First-principles data

## LiNi7 (space group No. 225)
PET-OMat-S (machine-learned potential) results
remark: without LO-TO splitting
top optical phonon: 477 cm-1

## CrB-type NbB, applied [001]–[010] shear of +1.5%
HSE06 hybrid DFT results
remark: without LO-TO splitting
top optical phonon: 616 cm-1

## Nb3Ir2NiZnAl2 (space group No. 38)
DFT (PBEsol) results
remark: without LO-TO splitting
top optical phonon: 343 cm-1

## wurtzite ZnTe, under uniaxial strain of -1.5% in the [11-20] direction
DFT (PBEsol) results
remark: without LO-TO splitting
top optical phonon: 186 cm-1
measured: unstrained ZnTe (zinc blende, F-43m): highest zone-centre phonon 177 cm⁻¹ (single crystal, 300 K, off-resonance Raman)

## YNaSe2 (space group No. 164)
DFT (PBEsol) results
remark: without LO-TO splitting
top optical phonon: 238 cm-1

## Ca3Ga2P4 (space group No. 15)
DFT (PBEsol) results
remark: without LO-TO splitting
top optical phonon: 374 cm-1

## orthorhombic RuB2, applied [001]–[100] shear of +1.5%
HISS results
remark: without LO-TO splitting
top optical phonon: 878 cm-1

## Sc2ZnAl3 (space group No. 194)
DFT (PBEsol) results
remark: without LO-TO splitting
top optical phonon: 445 cm-1

## CuCd2GaSe4 (space group No. 82), lattice parameters set to CuCd2GaS4 values
HSE06 hybrid DFT results
remark: without LO-TO splitting
top optical phonon: 302 cm-1

## A15 Nb3Ir, -0.5% (001) biaxial strain
HSE06 hybrid DFT results
remark: without LO-TO splitting
top optical phonon: 336 cm-1

## Pd2CuSn (space group No. 139), (010) plane strained biaxially by -4.5%, remaining dimensions unchanged
DFT (PBEsol) results
remark: without LO-TO splitting
top optical phonon: 249 cm-1

## Y2CuTe (space group R3m)
PET-OMat-S (machine-learned potential) results
remark: without LO-TO splitting
top optical phonon: 170 cm-1